Calculated properties

formula	symmetry	system	observed	functional	remark	result
HfCo₂	Fd-3m, No. 227	6 GPa	-	DFT-PBE	without LO-TO splitting	ω_max(Γ) 337 1/cm
ZrSe2	P-3m1	on the lattice of PtSe2	-	PBE+D3(BJ)	without LO-TO splitting	ω_max(Γ) 257 1/cm
ScFeBC	P4mm, No. 99	-	-	DFT-PBEsol	-	density of states N(E) averaged over approximately EF ± 0.2 eV 0.600 states/eV per atom; spin polarization around the Fermi energy -49.77 %; maximum local spin moment 1.390 μB
Li3Sb	Fm-3m	on the lattice of Li3Bi	-	DFT-PBE	without LO-TO splitting	ω_max(Γ) 303 1/cm
B₂NP	R3m, No. 160	+1.5% biaxial (0001) strain at constant perpendicular cell length	-	PET-OMAD-S (machine-learned potential)	-	E(ε) − E(0) 5.734 meV per atom; average in-plane stress (tensile positive) 6.926 GPa
Gd₂SbO₂	I4/mmm, No. 139	-	-	MACE-MPA-0 (machine-learned potential)	-	formation enthalpy -2.77 eV atom⁻¹
Be2Zn2S3Se	P3m1	-	-	revPBE	-	electron effective mass 0.24 m_e
cadmium diiodide	-	free-standing 2D crystal	-	DFT (LDA)	-	ionization energy 6.41 eV
NbMoS₄	P-3m1, No. 164	-0.8% isotropic strain within the (0001) plane	-	r²SCAN+D3(BJ)	-	cell volume per atom 18.4 Å3/atom
zinc-blende SiGe	-	-	-	PBEsol+SOC	-	theoretical minimum direct energy gap 1.178 eV
ScAl2GaO6	R3	-	-	SevenNet-l3i5 (machine-learned potential)	-	formation enthalpy -2.81 eV atom⁻¹
Cd₃F₂Br₂Cl₂	Fmmm, No. 69	uniaxial strain ∥ [010]: +2%	-	PET-OMAD-S+D3(BJ) (machine-learned potential)	-	cell volume per atom 27.7 Å3/atom
zirconium oxide	P4₂/nmc, No. 137	1.5 GPa	ZrO2 (tetragonal, P42/nmc): smallest direct gap 5.87 eV (film, nanostructure, 5 nm layers in Al2O3 nanolaminate, Al2O3 absorption subtracted, optical transmission and reflection)	GW (G0W0@PBE)	-	theoretical minimum direct energy gap 5.688 eV
IrNiSi₂	Pmn2₁, No. 31	-	-	DFT-r2SCAN	-	calculated density 9.602 g/cm^3; mean nearest-neighbor separation 2.351 angstrom; a-axis lattice constant 3.449 angstrom; b-axis lattice constant 5.230 angstrom; length of lattice vector c 5.888 angstrom; ⟨dNN⟩ (Ni site, 10-fold coordination) 2.565 angstrom
Zr₂TiNiSi₄	Pm, No. 6	-	-	MACE-MPA-0 (machine-learned potential)	-	formation enthalpy -0.65 eV atom⁻¹
HfGeN₂	P4/mmm, No. 123	-	-	revPBE	-	cell volume per atom 12.3 Å3/atom
CaMg₄Sc	R3m, No. 160	-	-	DFT-PBEsol	-	calculated density 2.012 g/cm^3; mean nearest-neighbor separation 3.143 angstrom; a-axis lattice constant 5.967 angstrom; length of lattice vector c 14.63 angstrom; ⟨dNN⟩ (Sc site, 16-fold coordination) 3.537 angstrom
Pt2Mo-type VNi2	Immm	-	a = 2.559, b = 3.549, c = 7.641 Å (diffraction, on the paper's own axes)	DFT-PBE	-	a-axis lattice constant 2.532 angstrom; b-axis lattice constant 3.565 angstrom; length of lattice vector c 7.613 angstrom; calculated density 8.137 g/cm^3; mean nearest-neighbor separation 2.524 angstrom
HoAs	Fm-3m	-3% biaxial strain in the (110) plane	-	DFT-PBEsol	not the ground state; doubtful: the cells may be in different spin or electronic states, so their differences needn't come from the stated change	total magnetic moment per atom 1.93 μB per atom
γ-trigermanium tetranitride	Fd-3m, No. 227	6 GPa	-	DFT-PBEsol	-	cell volume per atom 9.7 Å3/atom
NbWCN	Pmm2, No. 25	-4.5% isotropic strain within the (010) plane	-	DFT-r2SCAN	-	cell volume per atom 10.1 Å3/atom
GaAlN2	Pm	+1.5% biaxial strain in the (100) plane, other dimensions held	-	HSE06@PBE	-	theoretical minimum direct energy gap 3.216 eV
Pt₂Hg₂O₇	Fd-3m, No. 227	uniaxial strain ∥ [001]: +2%	-	DFT-PBE	-	cell volume per atom 12.6 Å3/atom
MgAl	R-3m	+1.5% uniaxial strain along [1-100]	-	PET-OMat-S (machine-learned potential)	-	cell volume per atom 19.6 Å3/atom